AgAlSiS4 (space group I-4) was studied in PET-OMAD-S (machine-learned potential), where its C44 equals 26.52 GPa, its ν (Hill average) equals 0.341, its isotropic aggregate V_P equals 4.510 km s⁻¹, its isotropic aggregate V_S equals 2.216 km s⁻¹ and its Debye temperature (elastic) equals 267.2 K.

Sn2Si4C5Ge (space group Pmm2, #25) was studied in PBEsol, where its enthalpy of formation equals 0.35 eV per atom.

monoclinic Ba2BiTaO6 (+2% uniaxial strain along [100]) was studied in PBEsol, where its a-axis length equals 10.60 Å, its lattice parameter b equals 5.989 Å, its cell parameter along the c axis equals 6.115 Å, its ρ equals 8.063 g/cm3, its average nearest-neighbour interatomic distance equals 2.162 Å and its smallest first-neighbour distance of oxygen equals 1.996 Å.

Within PET-OMat-S (machine-learned potential), CoCu7 (space group P2/m) is found to have a bulk modulus of 149 GPa.

Within r2SCAN+rVV10, AlBNP (space group C2/m, #12) (at 15 GPa) is found to have a hole effective mass (harmonic mean over directions) of 0.513 m_e.

Se (selenium) (space group C222_1, #20) (-3% uniaxial strain along [010]) was studied in HSE06+D3(BJ), where its calculated band-gap energy equals 1.64 eV. In experiments on unstrained Se (P3121), the band gap is 1.8 eV (298 K).

RuPt2AgCu4 (space group R-3m, #166) was studied in PBEsol+DMFT, where its largest lasting magnetic moment of any d shell in the paramagnetic regime equals 0.779 Bohr magnetons, its max. d-shell μ_inst equals 1.667 Bohr magnetons and its quasi-particle mass in units of the bare band mass equals 1.399.

ε-FeSi (space group P213) (-3% biaxial strain in the (110) plane) was studied in HSEsol, where its calculated band-gap energy equals 1.36 eV. When unstrained FeSi (B20, P213) is measured, the band gap is 0.05 eV (at low temperature, approximate).

Li2Ta2SeS3 (space group P3m1) was studied in LDA, where its enthalpy of formation equals -1.38 eV per atom.

Within PET-OMat-S (machine-learned potential), Ta4Pd (space group I4/m, #87) is found to have a G_Hill of 53.10 GPa, a VRH-averaged elastic modulus E of 145.9 GPa, a C11 of 249.6 GPa, a C12 of 146.4 GPa, a C13 of 177.2 GPa and a C33 of 244.2 GPa.

TiMnTe8 (space group P422, #89) was studied in r2SCAN, where its a-axis length equals 6.474 Å, its cell parameter along the c axis equals 7.419 Å, its ρ equals 6.000 g/cm3 and its average nearest-neighbour interatomic distance equals 2.900 Å.

CAl4Cl6O (space group R3m, #160) (at 1 GPa) was studied in HSE06+D3 (remark: doubtful), where its hole effective mass (harmonic mean over directions) equals 1.342 m_e.

Fe12NiPd3 (space group Pm-3m, #221) was studied in PET-OMat-S (machine-learned potential), where its isotropic aggregate V_P equals 5.168 km s⁻¹, its isotropic aggregate V_S equals 2.360 km s⁻¹ and its Debye temperature (elastic) equals 340.6 K.

Within r2SCAN0, Cs2Zn2SbP (space group P-6m2, #187) (P-6m2 order with 0% unlike pairs) is found to have a calculated band-gap energy of 1.20 eV.

Within r2SCAN, Ta3TiRh4Cu16 (space group P-43m, #215) (at 2 GPa) is found to have a near-Fermi-level density of states (DOS, window half-width ≈ 0.4 eV) of 0.449 states/eV per atom.

Tl4IrS4 (space group C2/m, #12) was studied in HSE06, where its softest optical mode frequency at q = 0 (negative if unstable) equals 16.92 cm⁻¹.

In5Ga2P5As2 (space group Imm2) was studied in SevenNet-0+D3(BJ) (machine-learned potential), where its Debye temperature (elastic) equals 256.4 K.

In3GaAs3P (space group Cm) was studied in r2SCAN, where its enthalpy of formation equals -0.39 eV per atom.

Cr6C5 (space group C2/m, #12) was studied in r2SCAN, where its softest optical mode frequency at q = 0 (negative if unstable) equals 142.2 cm⁻¹.

BaCF (space group C2/m, #12) was studied in PET-MAD-S 1.6 (machine-learned potential), where its G_Hill equals 20.16 GPa, its VRH-averaged elastic modulus E equals 53.06 GPa, its ν (Hill average) equals 0.316, its isotropic aggregate V_P equals 4.159 km s⁻¹, its isotropic aggregate V_S equals 2.158 km s⁻¹ and its Debye temperature (elastic) equals 258.5 K.

Within r2SCAN, brannerite-type zinc metavanadate (-1.5% biaxial strain in the (010) plane) is found to have an a-axis length of 9.122 Å, a lattice parameter b of 3.533 Å, a cell parameter along the c axis of 6.476 Å, a ρ of 4.518 g/cm3, an average nearest-neighbour interatomic distance of 1.745 Å and a smallest first-neighbour distance of oxygen of 1.668 Å. Measurements on ZnV2O6 (monoclinic ambient phase, C2/m) find a = 9.265, b = 3.524, c = 6.589 Å (300 K, powder XRD, on the paper's own axes). Measurements on unstrained ZnV2O6 (C2) find a density of 4350 kg/m³.

Within PBEsol, Ga2Al4As5P (space group P3m1, #156) is found to have a calculated min. direct gap of 0.996 eV.

Mo4WAl (space group C2/m, #12) (-2% biaxial strain in the (001) plane) was studied in PBEsol, where its calculated band-gap energy equals 0.00 eV.

KIBr2 (space group R-3m, #166) was studied in PBEsol+D3, where its calculated min. direct gap equals 1.890 eV.